Calculated properties

* Fe6NiO24RhSr8 (space group P4/mmm): DFT-r2SCAN mean atomic volume 11.3 Å^3/atom
* boron arsenide (space group R3m): HSE06+D3 calculated minimum direct band gap 3.54 eV, calculated fundamental gap including spin–orbit effects 1.79 eV, density 5.41 g/cm³, E_compound − E_competing phases -15 meV atom⁻¹ [measured: BAs (F-43m): smallest direct gap = 4.12 eV (298 K, ellipsometry); BAs (zincblende, F-43m): band gap = 1.83 eV (single crystal, UV-Vis transmission), density = 5.22 g/cm³ (300 K)]